Calculated properties

[PBE+D3(BJ)] HgAgBrI in P3m1, at 3 GPa: (V − V_0)/V_0 = -10.10 %
[PET-OMat-S (machine-learned potential)] MnCoNi6 in Pmm2, orthorhombic, uniaxial strain ε = +4.5% along [001]: atomic volume = 11.3 Å^3/atom
[AM05] InGa3P4 in P-4m2, tetragonal: calculated E_g = 1.37 eV
[SevenNet-0 (machine-learned potential)] Mo4N3 in I4/mmm, tetragonal (remark: without LO-TO splitting): highest-frequency Γ mode without LO–TO splitting = 547 cm⁻¹
[PBEsol] AuGaSeTe in R3m, rhombohedral, (0001) plane strained biaxially by -0.5%: electronic DOS in a window of about ±0.2 eV centered on the Fermi energy = 0.190 states/eV per atom, mean magnitude of the group velocity on the Fermi surface = 4.219 10⁵ m/s, strain energy = 0.588 meV/atom, mean in-plane stress (negative in compression) = -0.662 GPa
[LDA] Sr2PbRuO6 in P4/mmm, tetragonal: atomic volume = 13.3 Å^3/atom
[SevenNet-l3i5 (machine-learned potential)] rutile SnO2 in P4_2/mnm, tetragonal, uniaxial strain ε = +0.75% along [100]: atomic volume = 12.6 Å^3/atom; vs experimental value: unstrained SnO2 (P42/mnm): volume 11.92 Å³/atom (diffraction)
[r2SCAN] GeC in P3m1, -3% biaxial strain in the (0001) plane: static relative permittivity = 10.2